Computed values

[r2SCAN] VRuIr6 (P4/mmm): V/N = 14 Å3/atom
[PET-OMAD-S (machine-learned potential)] TiS (titanium monosulfide) (P-6m2, no. 187): V/N = 14 Å3/atom; vs measured: TiS (R-3m): volume = 14.86 Å³/atom (diffraction)
[GFN1-xTB (tight binding)] Sn2GeSi (R3m, no. 160): V/N = 28 Å3/atom
[PBEsol] ZrTaSi (Fmmm, no. 69): V/N = 17 Å3/atom
[HISS] Mo5RuCuAl (Pmm2, no. 25): V/N = 14 Å3/atom
[PBEsol] Cd2Be4S5Se (R3m, no. 160): V/N = 18 Å3/atom
[HSE06] Sn3Pb2Si3 (P3m1, no. 156): V/N = 30 Å3/atom
[PBEsol] Sc4GaC2Sb (P-6m2, no. 187): V/N = 17 Å3/atom
[r2SCAN] Mg2Rh2Ge (C2/m): V/N = 17 Å3/atom
[rVV10] BiIn3Te6 (R3m, no. 160): V/N = 33 Å3/atom
[PBEsol] BeMgZn2S4 (P-42m, no. 111), under biaxial strain of -0.5% in the (100) plane: V/N = 19 Å3/atom
[r2SCAN] double perovskite Ba2ScSbO6: V/N = 14 Å3/atom
[r2SCAN] Tl2SnSTe2 (P3m1): V/N = 30 Å3/atom
[HSE06] Fe2CoPtNi2 (P4mm, no. 99), under biaxial strain of -0.8% in the (110) plane (remark: doubtful: it relaxed to a cell whose proportions differ from the given one's by over 8%): V/N = 13 Å3/atom
[PBEsol] CoAl4 (I4/mmm, no. 139): V/N = 14 Å3/atom
[r2SCAN+rVV10] RhCd2 (P4/mmm, no. 123): V/N = 20 Å3/atom